Computed values

intermetallic KIn$_{2}$Sn$_{3}$ (space group P$\bar{3}$m1) by Meep, on r2SCAN+rVV10 -> WGP ER (λ = 193 nm) 1.5 dB, optical transmission through the wire-grid polarizer (WGP) at 193 nm 29 %
intermetallic Ca$_{5}$Al$_{5}$Sn (space group P$\bar{6}$m2), (10$\bar{1}$0) face by r²SCAN -> surface energy 0.86 J/m²
AgCuCdSnS$_{4}$ (space group I$\bar{4}$) by r²SCAN -> net magnetization 0.00 μB/atom
alpha-Al2O3 (space group R-3c) by HSE06, on the structure from r2SCAN, of the electrons alone, at long wavelengths -> index of refraction calculated with HSE06 1.745, Δn (HSE06) 0.008 [experiment: refractive index 1.76 (sapphire, birefringent), size of the birefringence 0.008 (corundum, single crystal, visible)]
rubidium copper oxide (RbCuO$_{2}$) (space group Cmcm) by r²SCAN -> V/N 19.6 Å^3/atom [experiment: volume 19.50 Å³/atom (diffraction)]
Zn$_{5}$OS$_{4}$ (space group I$\bar{4}$m2), temperature: 300 by Boltzmann equation in the hybrid HSE06 -> mean phonon thermal conductivity at 300 K from Boltzmann transport with the HSE06 hybrid functional 14.55 W m⁻¹ K⁻¹, lowest principal lattice thermal conductivity (LTC) at 300 K from an HSE06 phonon BTE calculation 12.58 W m⁻¹ K⁻¹, highest-to-lowest directional ratio of lattice thermal conductivity κ$_{l}$ at 300 K obtained by solving the BTE with HSE06 1.23, mean relative phonon linewidth at 300 K (BTE, HSE06) 2.39 %, HSE06 BTE fraction of phonon thermal conductivity arising from intermode tunneling at 300 K 1.75 %
BaSe$_{2}$S (space group P$\bar{4}$2$_{1}$m) by r²SCAN -> largest eigenvalue of κ$_{lat}$ (r2SCAN, phonon BTE, T = 300 K) 1.12 W m⁻¹ K⁻¹
Rb$_{2}$MgGeTe$_{4}$ (space group I$\bar{4}$2m) by r²SCAN -> E$_{f}$ -0.86 eV per atom
intermetallic KLiSn (space group Cmcm) by r²SCAN -> theoretical density 2.42 g/cm³, E$_{compound}$ − E$_{competing}$ phases 111 meV atom⁻¹, E$_{coh}$ per atom 2.14 eV per atom, total density of states (TDOS) at E$_{F}$ 0.30 per eV per atom
βII-Li$_{2}$FeSiO$_{4}$, temperature: 300 by Boltzmann equation in r2SCAN+U (remark: without scattering by spins) -> average lattice thermal conductivity at 300 K from the Boltzmann transport equation with r2SCAN+U 10.04 W m⁻¹ K⁻¹, smallest principal value of the lattice thermal conductivity tensor at 300 K from the Boltzmann transport equation with r²SCAN+U 7.12 W m⁻¹ K⁻¹, κ$_{lat}$ anisotropy ratio (max/min) at 300 K from BTE calculations using r2SCAN with a Hubbard U correction 1.99
Sr$_{2}$La$_{2}$MgSn$_{3}$O$_{12}$ (space group P1) by r²SCAN -> r2SCAN phonon thermal conductivity in the a direction at 300 K from Boltzmann transport theory 3.80 W m⁻¹ K⁻¹, b-axis κ$_{l}$ at T = 300 K obtained by solving the BTE with the r²SCAN functional 4.28 W m⁻¹ K⁻¹, r2SCAN BTE lattice thermal conductivity along c at 300 K 4.31 W m⁻¹ K⁻¹, mean free path above which phonons carry half of the heat at 300 K (Boltzmann transport, r²SCAN) 67.3 nm, isotope-pure κ$_{ph}$ at T = 300 K, averaged over directions (BTE, r2SCAN) 4.14 W m⁻¹ K⁻¹, four-phonon contribution to the total scattering rate of heat-carrying phonons at 300 K (BTE, r2SCAN) 5.6 %
Sr2YCu3O7 (space group Pmmm) by r²SCAN -> K$_{0}$ 140 GPa
YSc2Zn9 (space group R-3m) by phonons alone in r2SCAN, at 300 K -> electron λ$_{mfp}$ (300 K, r2SCAN, any SOC correction applied) 5.4 nm, intrinsic (phonon-limited) resistivity ρ$_{e}$-ph at T = 300 K (r²SCAN plus SOC correction, if any) 23.23 μΩ cm
Sc2SeS2 (space group Immm) by Boltzmann equation in r2SCAN -> relative coherence contribution to the lattice thermal conductivity at 300 K (r2SCAN) 1.46 %, ratio of maximum to minimum directional lattice thermal conductivity at 300 K from the Boltzmann transport equation with the r2SCAN functional 1.73, minimum principal component of κ$_{ph}$(300 K) from the BTE at the r²SCAN level 7.43 W m⁻¹ K⁻¹, average frequency-normalised phonon broadening at 300 K at the r2SCAN level 1.4 %, Tr(κ$_{L}$)/3 at 300 K from DFT (r2SCAN) and the Boltzmann transport equation 9.99 W m⁻¹ K⁻¹
cobalt gallium germanide (Co$_{3}$GaGe$_{2}$) (space group P6/mmm), (11$\bar{2}$1) face by r²SCAN -> surface energy 1.75 J/m²
neodymium rhenium germanide (NdRe$_{2}$Ge$_{2}$) (space group Imma) by r²SCAN -> V/N 19.0 Å^3/atom